DFT results

| formula | space group | case | method | remark | result | experimental value |
|---|---|---|---|---|---|---|
| In2GaAs3 | I-4m2 | (100) surface, 4.2 Å film | DFT-LDA | - | mean distance to the nearest neighbour 2.482 Å; distance between the film's outermost nuclei 2.713 Å; shortest distance between two atoms 2.380 Å | - |
| niobium pentoxide (Nb2O5) | Pmmn | - | DFT-LDA | - | volume 13.6 Å³ per atom | Nb2O5 (C2/c): volume 11.91 Å³/atom (diffraction) |
| ordered PbS0.25Se0.25Te0.5 | R3m | - | DFT-LDA | - | formation energy -0.46 eV per atom | - |
| bcc tantalum(111) surface | - | 7.6 Å film | GGA-PBEsol | - | work function 3.84 eV | work function 4 eV (single crystal, (111) face, linear temperature fit extrapolated to 0 K, thermionic emission) |
| ordered Sc0.5In0.5N | Amm2 | neutral V_In defect (site 2 of 3), 24-atom cell | GGA-PBE | doubtful: the moment doesn't fit the electron count, so bands are partly filled on this k-mesh | net spin moment of the cell 0.736 μB; largest spin moment on one atom 0.103 μB | - |
| LuNaSSe | I4_1md | - | vdW-DF-cx | doubtful: it includes the strain energy of another functional's geometry | formation energy -1.84 eV per atom | - |
| HfNb3Al2C2 | P3m1 | Ga_Al defect (next to 6 Al, 3 Hf and 3 Nb), 25% Ga | GGA-PBE | - | lattice constant a 3.154 Å; lattice constant c 13.99 Å; mean distance from the doped site to its 12 nearest neighbours 3.022 Å; change in volume per atom -0.233 % | - |
| tetragonal silver gallium sulfide(110) surface | - | 4.1 Å film | r²SCAN | - | ionization potential 6.53 eV | - |